| compound | symmetry | case | lab value | functional | remark | result |
|---|---|---|---|---|---|---|
| HgTl | Pm-3m | (110) surface, 13.3 Å film | - | HSE06 | doubtful: it includes the strain energy of another functional's geometry | specific surface energy 0.21 J m⁻² |
| Sn3Ge3S4Te2 | No. 8 | - | - | PET-OMat-S (machine-learned potential) | - | atomic volume 26.3 A^3/atom |
| Ag2CuInS4 | No. 82 | (100) slab, 14.0 Å thick layer | - | HSEsol | doubtful: it includes the strain energy of another functional's geometry | specific surface energy 0.20 J m⁻² |
| LaNi4Si2 | No. 140 | (101) slab, 7.7 Å thick layer | - | PET-OMat-S (machine-learned potential) | - | specific surface energy 1.45 J m⁻² |
| AgZnGaS3 | No. 8 | - | - | SevenNet-0 (machine-learned potential) | - | atomic volume 21.5 A^3/atom |
| BaGa3Al | No. 107 | - | - | r²SCAN+SOC | - | E_f -0.46 eV/atom |
| stannite copper cadmium germanium selenide | No. 121 | Pb substituting for Ge, 1-in-8 replacement | - | SevenNet-0 (machine-learned potential) | - | energy of substitution 0.42 eV |
| MgTi2Ir2Co2Al | No. 115 | neutral Co-on-Mg antisite, 32 atoms per supercell | - | GAM | - | density of electronic states g(E) within roughly 0.4 eV on either side of the Fermi level 0.541 states/eV per atom; spin polarization near E_F 14.82 %; net μ_spin per cell 7.913 μB; maximum site-projected spin moment 2.000 μB |
| LaAuS2 | C2/m | Pr substituting for La, 1 in 9 | - | HSE06 | 4f levels left out | calculated widest band gap in the vicinity of the Fermi level 2.468 eV; calculated energy gap between occupied and unoccupied states 2.468 eV |
| Ca2TaIr4Ga3 | C222 | Si substituting for Ga (4-fold site), 1 in 9 | - | r2SCAN | - | energy of substitution -0.55 eV |
| NaC4N3 (NaTCM) | No. 2 | B substituting for C (site 2 of 4), 6.25% B doping | - | WC | - | net μ_spin per cell 0.996 μB; maximum site-projected spin moment 0.377 μB |
| D024 ZrPd3 | No. 194 | - | formation enthalpy -338 kJ/mol | HSE06 | - | E_f -1.01 eV/atom |
| Al2PAs | - | (110)-cut slab, approximately 8 Å thick, with Sb on the outermost As sites | - | HISS+SOC | - | calculated band gap E_g 1.91 eV |
| ZrTaSeTe3 | No. 156 | neutral Te-on-Ta antisite, 24 atoms per supercell | - | rVV10 | - | density of electronic states g(E) within roughly 0.4 eV on either side of the Fermi level 0.480 states/eV per atom |
| A15 Nb3Al | Pm-3n | Ti substituting for Nb, 1 in 24 | - | BEEF-vdW | - | density of electronic states g(E) within roughly 0.4 eV on either side of the Fermi level 1.262 states/eV per atom |
| AgSbH6 | No. 225 | - | - | HSE06 | - | density of electronic states g(E) within roughly 0.4 eV on either side of the Fermi level 0.107 states/eV per atom |
| SrNi5P2 | No. 71 | (100) slab, 9.1 Å thick layer | - | PET-OMat-S (machine-learned potential) | - | specific surface energy 1.16 J m⁻² |
| HfZrIr4Zn2 | No. 123 | - | - | SOGGA | doubtful | density of electronic states g(E) within roughly 0.4 eV on either side of the Fermi level 0.203 states/eV per atom |
| In2AlTe4 | I-42m | - | - | HSE06 | - | density of electronic states g(E) within roughly 0.2 eV on either side of the Fermi level 0.285 states/eV per atom |
| Ag5Al3 | No. 160 | (11-20) slab, 4.4 Å thick layer | - | HSE06 | doubtful: the cells may differ in a second way, such as a distortion that only some of them made, so their differences needn't come from the stated change | work function 4.33 eV |
| Cd3ZnSe2Te2 | No. 25 | neutral missing Te atom (next to 2 Cd and 2 Zn), 32-site supercell, all Δμ = 0 relative to the elemental phases | - | LDA | doubtful: it includes the strain energy of another functional's geometry | defect formation energy 2.93 eV |
| YbHg2 | No. 191 | (11-20) slab, 9.7 Å thick layer | - | HSE03 | - | work function 3.79 eV |
| VN (vanadium(III) nitride) | No. 109 | (110) slab, 4.7 Å thick layer | - | r2SCAN | - | average nearest-neighbor distance 1.985 Å; film thickness (nucleus to nucleus) 3.808 Å; smallest interatomic separation 1.935 Å |
| Ca4BiTe2Br | No. 66 | - | - | r2SCAN | - | effective mass of electrons 0.35 m_0 |